r2SCAN predicts that Nd3WO6(BO3) [P63] has a mean atomic volume of 13.0 Å³ per atom.

r²SCAN+rVV10 gives C6H6N10O10 [P2_1/c] a mean atomic volume of 10.5 Å³ per atom. Experimentally, it has a volume of 11.43 Å³/atom (298 K, diffraction).

r2SCAN gives Ca6PtZn5 [Cmmm] a mean atomic volume of 23.6 Å³ per atom.

r2SCAN predicts that PbIn2PuO8 [Cmmm] has a mean atomic volume of 13.5 Å³ per atom.

r2SCAN predicts that Tm2Fe2Si2C [C2/m] has a mean atomic volume of 15.0 Å³ per atom.

r2SCAN predicts that neodymium oxytungstate [C2/c] has a mean atomic volume of 14.0 Å³ per atom. Experiment gives it a volume of 13.86 Å³/atom (diffraction).

r2SCAN predicts that La3Pt2Cu2Ge4 [Immm] has a mean atomic volume of 20.8 Å³ per atom.

r2SCAN predicts that Pb2ScPaO6 [C2/m] has a mean atomic volume of 14.9 Å³ per atom.

r²SCAN+U predicts that MnNpTiO6 [P-31c] has a mean atomic volume of 12.3 Å³ per atom.

r²SCAN+rVV10 predicts that CuAuIn2Te4 [I-42m] has a mean atomic volume of 31.2 Å³ per atom.

r2SCAN predicts that ScSb2 [Pnma] has a mean atomic volume of 24.7 Å³ per atom.

r2SCAN predicts that Cr3B2 [P4/mbm] has a mean atomic volume of 8.9 Å³ per atom.